rock-salt BiSe: calculated and measured properties

Lattice constant a
- calculated, GGA-PBEsol: 6.058 Å
- calculated, r²SCAN: 6.126 Å
- calculated, PBE+D3(BJ): 6.077 Å
- calculated, GGA-PBE: 6.162 Å
- experiment: 5.99 Å (halite, 298 K)

Volume
- calculated, r2SCAN+rVV10: 28.3 Å³/atom
- calculated, TPSS: 28.93 Å³/atom
- calculated, GGA-PBE: 29.24 Å³/atom
- calculated, LAK: 30.84 Å³/atom
- calculated, AM05: 27.91 Å³/atom
- calculated, MACE-MPA-0 (machine-learned potential): 28.9 Å³/atom
- calculated, LDA: 27.12 Å³/atom
- calculated, PW91: 29.15 Å³/atom
- calculated, GGA-PBEsol: 27.84 Å³/atom
- calculated, HSE: 28.31 Å³/atom
- calculated, r²SCAN: 28.73 Å³/atom
- calculated, PET-MAD-S 1.6 (machine-learned potential): 28.85 Å³/atom
- calculated, GFN1-xTB (tight binding): 26.17 Å³/atom
- calculated, rSCAN: 28.71 Å³/atom
- experiment: 26.87 Å³/atom (diffraction)